When Ta3Ge2Sn (P3m1) is calculated with DFT-r2SCAN, the energy of formation is 0.4 eV per atom.

We ran PET-MAD-S 1.6 (machine-learned potential) on tetragonal Ca<sub>2</sub>H<sub>2</sub>Te (I4/mmm, #139) and found that its bulk modulus is 42 GPa.

When orthorhombic CdCs<sub>2</sub>SSe (Ima2, #46) is calculated with DFT-r2SCAN, the volume is 37 Å³ per atom.

We ran DFT-HSE06 on cubic InVO<sub>4</sub> (indium vanadium oxide) (F-43m, #216) (in the InTaO<sub>4</sub> lattice) and found that its mean distance to the nearest neighbour is 1.792 Å and its mean distance from the V site to its 4 nearest neighbours is 1.726 Å.

We ran PET-OMat-S (machine-learned potential) on tetragonal Ti<sub>2</sub>Pt<sub>2</sub>AlSb (titanium platinum aluminum antimonide) (I-42d, #122) and found that its energy of formation is -0.9 eV per atom.

We ran rVV10 on monoclinic Nb-Mo compound NbMo<sub>5</sub> (P2/m, #10) and found that its density of states within about 0.4 eV of the Fermi level is 0.561 states/eV per atom.

When orthorhombic V-Cu compound V<sub>2</sub>Cu (Fmmm, #69) is calculated with PET-MAD-S 1.6 (machine-learned potential), the bulk modulus is 162 GPa.

When orthorhombic La<sub>4</sub>CuAu<sub>2</sub>Ge (lanthanum copper gold germanide) (Pmm2, #25) is calculated with DFT-r2SCAN, the density of states within about 0.4 eV of the Fermi level is 0.888 states/eV per atom, the shear modulus (Hill average) is 12.80 GPa, the Young's modulus (Hill average) is 35.90 GPa, the highest zone-centre vibration of the computed cell is 145.7 cm⁻¹, the Poisson's ratio (Hill average) is 0.402 and the longitudinal speed of sound in a polycrystal is 3.070 km/s.

When CsKOsO4 (I-4) is calculated with DFT-PBEsol, the volume is 25 Å³ per atom.

When RbGe2N2I3 (Pmmn) is calculated with DFT-PBEsol, the density is 4.987 g/cm³, the mean distance to the nearest neighbour is 2.361 Å, the lattice constant a is 6.534 Å, the lattice constant b is 19.66 Å, the lattice constant c is 3.314 Å and the mean distance from the Ge site to its first shell of neighbours is 1.827 Å.

We ran DFT (LDA) on monoclinic GeHg<sub>4</sub>Se<sub>4</sub>Si<sub>3</sub> (Cm, #8) (remark: doubtful: it includes the strain energy of another functional's geometry) and found that its energy of mixing from HgGeSe and HgSiSe in the Pmn21 structure is 0.311 meV/atom.

As measured, ZnPS3 (C2/m) has a band gap of 3.3 eV (optical absorption). When ZnPS3 (R-3) is calculated with r2SCAN+rVV10, the calculated band gap is 2.5 eV.

When tetragonal YAl<sub>3</sub>N<sub>4</sub> (yttrium aluminum nitride) (I-42m, #121) is calculated with DFT-r2SCAN, the lowest optical phonon at the zone centre (negative if imaginary) is 238.0 cm⁻¹, the mean electronic relative permittivity is 5.115, the long-wavelength refractive index (mean over directions) is 2.262 and the birefringence (extraordinary less ordinary index) is 0.014.

We ran DFT-HSE06 on orthorhombic Ti-Ru-Ag-Al compound TiRu<sub>2</sub>AgAl<sub>2</sub> (Cmmm, #65) and found that its density of states within about 0.2 eV of the Fermi level is 0.416 states/eV per atom.

When rhombohedral Ta<sub>2</sub>MoN<sub>3</sub> (tantalum molybdenum nitride) (R32, #155) is calculated with DFT-PBEsol, the volume is 10 Å³ per atom.

We ran DFT-HSE06 on orthorhombic HfTiGe (hafnium titanium germanide) (Ima2, #46) and found that its bulk modulus is 142 GPa.

When orthorhombic Br<sub>2</sub>CdLa<sub>2</sub>O<sub>4</sub>Pb (Amm2, #38) is calculated with MACE-MPA-0 (machine-learned potential), the highest zone-centre vibration of the computed cell is 493.2 cm⁻¹ and the energy of mixing from LaPbO2Br and LaCdO2Br in the I4mm structure is 0.814 meV/atom.

When ZnLa2 (Cmcm) is calculated with PET-MAD-S 1.6 (machine-learned potential) (remark: doubtful: it relaxed to a cell whose proportions differ from the given one's by over 8%), the volume is 29 Å³ per atom.

When tetragonal AlAsB<sub>2</sub>P<sub>2</sub> (I-4m2, #119) ((100) biaxial strain, ε = -1.5%) is calculated with DFT-HSE06, the calculated band gap is 1.1 eV.

We ran DFT-PBEsol on orthorhombic Sc-Ir-Cu-Ag compound Sc<sub>6</sub>Ir<sub>3</sub>CuAg<sub>2</sub> (Immm, #71) and found that its bulk modulus is 136 GPa.

We ran DFT-r2SCAN on hexagonal TaNiP (tantalum nickel phosphide) (P6<sub>3</sub>/mmc, #194) and found that its density is 11.32 g/cm³, its mean distance to the nearest neighbour is 2.309 Å, its lattice constant a is 3.642 Å, its lattice constant c is 6.909 Å and its mean distance from the Ta site to its 12 nearest neighbours is 2.721 Å.

When OsPdP (F-43m) is calculated with PET-OMat-S (machine-learned potential), the energy of formation is -0.2 eV per atom.

We ran WC on tetragonal Ca-Ga-Al compound CaGa<sub>3</sub>Al (I4mm, #107) and found that its volume is 20 Å³ per atom.

When tetragonal V-Rh-Ni compound VRh<sub>2</sub>Ni (P4/mmm, #123) (in the TiRh<sub>2</sub>Ni lattice) is calculated with GAM, the net moment is 0.0 μB per atom.